DFT results

At the r²SCAN level, Cs4TeHI [I4mm] shows a mean electron mass of 0.41 m_e.
At the HSE06 level, the (100) facet of tetragonal Nb4CrN5 [#87] (10.3 Å film) shows a net moment of 0.4 μB/atom.
According to HSEsol, S substituting for O in rhombohedral Sr3NiPbO6 [#167] (1 in 24) has a theoretical widest gap near the Fermi level of 1.884 eV, a theoretical gap between filled and empty levels of 1.884 eV, a net spin moment of the cell of 8 μB and a largest spin moment on one atom of 1.695 μB.
According to PBEsol+SOC, Ge substituting for Pd (site 1 of 2) in α-NbPd3 (16.7% Ge) has a density of states within about 0.4 eV of the Fermi level of 0.631 states/eV per atom.
At the PBEsol level, orthorhombic Zr3AuC [#63] shows a density of states within about 0.2 eV of the Fermi level of 0.595 states/eV per atom, a shear modulus (Hill average) of 72.43 GPa, a Young's modulus (Hill average) of 187.9 GPa, a Poisson's ratio (Hill average) of 0.297, a longitudinal speed of sound in a polycrystal of 5.250 km/s and a transverse speed of sound in a polycrystal of 2.821 km/s.
According to PBEsol, the (110) surface of Pb2SeTe [P2/m] (7.7 Å film) has a theoretical smallest direct gap of 0.880 eV. In experiments on bulk PbSe0.5Te0.5 (alloy, Fm-3m), the band gap is 0.3 eV (300 K, optical gap).
According to HSE06, the (100) surface of Rb2UO4 [I4/mmm] (10.8 Å film) has an ionization energy of 4.2 eV.
According to HSE06, a (110) film of La3AuZn2 (about 8 Å thick) has a work function of 3.1 eV.
According to r²SCAN, rhombohedral ordered Cd0.8Zn0.2S0.2Te0.8 [#160] has a lattice constant a of 4.475 Å and a lattice constant c of 55.02 Å.
According to r²SCAN, a neutral N vacancy in NiC2N2S2 [C2/m] (42-atom cell) has a net spin moment of the cell of 11 μB and a largest spin moment on one atom of 1.487 μB.
According to mBEEF, the (110) facet of orthorhombic MgHN [#40] (5.3 Å film) has an ionization energy of 4.8 eV.
At the r2SCAN+D3(BJ) level, LaSc3I4Br4 [Cm] (remark: doubtful: the cell and its end members may not have kept one structure) shows an energy of mixing from ScIBr and LaIBr in the P21/m structure of 24.50 meV/atom.
According to PBEsol, tetragonal ordered LuPt5As0.5P0.5 [#139] has a density of states within about 0.4 eV of the Fermi level of 0.245 states/eV per atom and an energy of mixing from LuPt5As and LuPt5P in the P4/mmm structure of 3.653 meV/atom.
According to HSE06, Ga substituting for Zn in cubic Nb3Zn [#223] (1 in 8) has a density of states within about 0.4 eV of the Fermi level of 0.945 states/eV per atom.
At the LDA level, the (110) facet of cubic MgIrRhAl [#216] (6.4 Å film) shows a work function of 4.8 eV.
At the r²SCAN level, Zn substituting for Cu in orthorhombic Cu2GeSe3 [Imm2] (25% Zn) shows a lattice constant a of 4.187 Å, a lattice constant b of 11.72 Å, a lattice constant c of 5.421 Å, a mean distance from the doped site to its 4 nearest neighbours of 2.475 Å and a change in volume per atom of 2.781 %.
According to mBEEF, the (001) facet of orthorhombic SrCa2Ir [#63] (4.6 Å film) (remark: doubtful: it includes the strain energy of another functional's geometry) has a surface energy of 0.5 J/m2.
According to r2SCAN+rVV10, monoclinic Mo2Ir3Co3 [#6] has a density of states within about 0.4 eV of the Fermi level of 0.580 states/eV per atom, a spin polarisation near the Fermi level of 5.21 % and a largest spin moment on one atom of 1.437 μB.
According to MS0, the (010) facet of monoclinic ordered InP0.5Sb0.5 [#11] (11.0 Å film) (remark: doubtful: it includes the strain energy of another functional's geometry) has a surface energy of 0.4 J/m2.
At the PBEsol level, a neutral O-site vacancy (site 1 of 4) in monoclinic NaCu2H2Se2O10 [#12] (34-atom cell) (remark: doubtful: the moment doesn't fit the electron count, so bands are partly filled on this k-mesh) shows a net spin moment of the cell of 0.989 μB and a largest spin moment on one atom of 0.247 μB.
According to r²SCAN, Cr substituting for Ge in kesterite-type Cu2ZnGeTe4 (1 in 4) has a lattice constant a of 6.028 Å, a lattice constant c of 11.94 Å, a mean distance from the doped site to its 4 nearest neighbours of 2.628 Å and a change in volume per atom of -0.317 %.
According to r²SCAN, rhombohedral K2H6SnO6 [#148] (remark: doubtful) has a lattice constant c of 12.59 Å. In experiments on K2H6SnO6 (R-3), c = 12.78 Å (Na2Sn(OH)6 type).
According to LDA, orthorhombic Sr2Ir4InGe3 [#21] has a density of states within about 0.4 eV of the Fermi level of 0.450 states/eV per atom.
According to HSE06, the (100) facet of orthorhombic WMoIrAg [#51] (8.9 Å film) has a theoretical band gap of 0.0 eV.